According to r²SCAN+D3(BJ), 3R-niobium diselenide (space group R3m) has a volume of 22.0 Å^3/atom. As measured, it has a volume of 21.62 Å³/atom (diffraction).
At the HSE06 level, KBiZr2O6 (space group P4mm) shows a volume of 14.5 Å^3/atom.
According to r²SCAN+rVV10, monoclinic ordered Sr0.5Ca0.5PbTe0.5S1.5 (space group Pm) has a volume of 28.1 Å^3/atom.
According to PBEsol, tetragonal MnFeZnAl3 (space group I4/mmm) has a volume of 12.7 Å^3/atom.
According to HSE06, Ca3Ti2O7 (space group I4/mmm) has a volume of 11.9 Å^3/atom.
At the HSE06+D3(BJ) level, InGaSe2I2 (space group Cm) (+1.5% biaxial strain in the (010) plane) shows a volume of 32.0 Å^3/atom.
According to HSE06, rhombohedral gallium (space group R-3m) (at 2 GPa) has a volume of 21.4 Å^3/atom. In the lab, Ga (Cmcm) at ambient pressure shows a volume of 18.63 Å³/atom (220 K, diffraction).
According to PBEsol, Al5P2As3 (space group I-4m2) has a volume of 21.9 Å^3/atom.
At the PBEsol level, cubic Sc2ZnIn (space group Fm-3m) shows a volume of 19.8 Å^3/atom.
According to WC, trigonal Al3P2As (space group P3m1) has a volume of 21.3 Å^3/atom.
According to r²SCAN+D4, rhombohedral Li4AgCl5 (space group R3m) has a volume of 21.3 Å^3/atom.
At the EAM (force field) level, tetragonal MoCo3Al2 (space group P4/mmm) (remark: doubtful: it relaxed to a cell whose proportions differ from the given one's by over 8%) shows a volume of 13.8 Å^3/atom.
According to PBEsol, hexagonal Ag2CoSn (space group P63/mmc) has a volume of 16.8 Å^3/atom.
According to PET-MAD-S 1.6 (machine-learned potential), monoclinic ordered InSb0.75P0.25 (space group Cm) has a volume of 32.5 Å^3/atom.
At the HSE06 level, orthorhombic HfSn2 (space group Cmcm) shows a volume of 22.6 Å^3/atom.
According to r²SCAN, ZnVN2 (space group R-3m) has a volume of 9.2 Å^3/atom.